First-principles data

* monoclinic Pt₅Ag₆ (100) (C2/m, monoclinic), 9.1 Å thin film: r2SCAN+SOC density of states within about 0.2 eV of the Fermi level 0.662 states/eV per atom
* tetragonal BaCu₂O₂ (I4₁/amd, tetragonal), Pb_Cu, 1 in every 12 substituted: r²SCAN substitution energy 1.14 eV
* orthorhombic Nb₂WSiGe (Pmc2₁, orthorhombic): MACE-MPA-0 (machine-learned potential) formation energy -0.36 eV per atom
* orthorhombic Mn₂Co₃Si (010) (Cmmm, orthorhombic), 17.9 Å thin film: GGA-PBEsol surface energy 2.29 J/m²
* tetragonal Ag₈Al (100) (I4/mmm, tetragonal), 17.1 Å thin film: r2SCAN+D4 work function 4.11 eV
* Hf2NiCu3Ga2 (P3m1), neutral Cu-on-Ga antisite (next to 6 Cu), 32-atom cell: HSE density of states within about 0.4 eV of the Fermi level 0.351 states/eV per atom
* monoclinic LaCoN₃ (010) (C2/m, monoclinic), 4.0 Å thin film: r²SCAN electron affinity 2.45 eV
* tetragonal sodium metagallate (NaGaO₂) (I4̄2d, tetragonal), (110) slab, 3.7 Å thin film: SevenNet-0 (machine-learned potential) surface energy 0.65 J/m²
* orthorhombic Sc₅AlN₆ (010) (Cmmm, orthorhombic), 19.8 Å thin film: vdW-DF3-opt2 electron affinity 3.55 eV
* monoclinic La₆C₂N (010) (C2/m, monoclinic), 3.6 Å thin film: r²SCAN density of states within about 0.2 eV of the Fermi level 1.207 states/eV per atom
* tetragonal Cu₂CrS₄ (I4̄2m, tetragonal): HSE calculated band gap 1.15 eV
* TaNb11 (Immm), (001) surface, 14.8 Å film: HSE calculated band gap 0.00 eV
* VCoPt14 (P4/mmm), neutral Co-on-Pt antisite (site 3 of 5), 32-atom cell: r²SCAN mean outward shift of the defect site's first shell of neighbours -0.034 Å, largest shift of a host atom 0.067 Å
* orthorhombic yttrium orthotantalate (YTaO₄) (Pmn2₁, orthorhombic), (100) slab, 10.6 Å thin film: HSE (remark: doubtful: the cells may differ in a second way, such as a distortion that only some of them made, so their differences needn't come from the stated change) calculated smallest direct gap 4.458 eV; vs experiment: bulk YTaO4 (C2/c): optical gap 5.0 eV (single crystal, absorption edge from Tauc plots of polarized transmittance)
* tetragonal TaV₃Pd₄ (I4mm, tetragonal): r²SCAN density of states within about 0.4 eV of the Fermi level 0.884 states/eV per atom, energy of mixing from TaPd and VPd in the P4/nmm structure 21.75 meV/atom
* Mg3Ir2ZnSi2 (Cm): r²SCAN lattice constant a 7.154 Å, lattice constant b 4.141 Å, lattice constant c 8.651 Å, density 7.502 g/cm³, mean distance to the nearest neighbour 2.568 Å, mean distance from Zn to its 11 nearest neighbours 2.773 Å
* MgPbF6 (R-3), Sn substituting for Pb, 1 in 4: evGW0@r2SCAN calculated widest gap near the Fermi level 7.686 eV, calculated gap between filled and empty levels 7.686 eV
* rhombohedral HfZr₂NbN₄ (R3m, rhombohedral): GGA-PBEsol bulk modulus 286 GPa
* rhombohedral Y₁₃PbAs₇Sb₇ (R3, rhombohedral): optB88-vdW density of states within about 0.4 eV of the Fermi level 0.230 states/eV per atom
* hexagonal Ca₃PdIn₃Sn₂ (101̄0) (P6̄2m, hexagonal), 6.5 Å thin film: GGA-PBEsol surface energy 0.86 J/m²
* beta-tungsten diphosphide (100), 9.5 Å thin film: r2SCAN+SOC calculated band gap 0.00 eV; vs experiment: bulk WP2 (Cmc21): band gap 0 eV (a metal, no gap)
* monoclinic ordered Zr₀.₂₅Ti₀.₇₅Si₀.₈₇₅Ge₀.₁₂₅ (Cm, monoclinic), neutral v_Si (site 4 of 5), 32-atom supercell, referenced to the pure elements: HSE (remark: doubtful: it includes the strain energy of another functional's geometry) formation energy 3.07 eV
* BaMnO3 (R3m), S substituting for O (site 3 of 3), 1 in 18: r²SCAN lattice constant a 5.739 Å, lattice constant c 21.20 Å, mean distance from the doped site to its 2 nearest neighbours 2.300 Å, change in volume per atom 3.925 %
* orthorhombic ScMnSi (Pnma, orthorhombic): GGA-PBEsol volume 14.9 Å³ per atom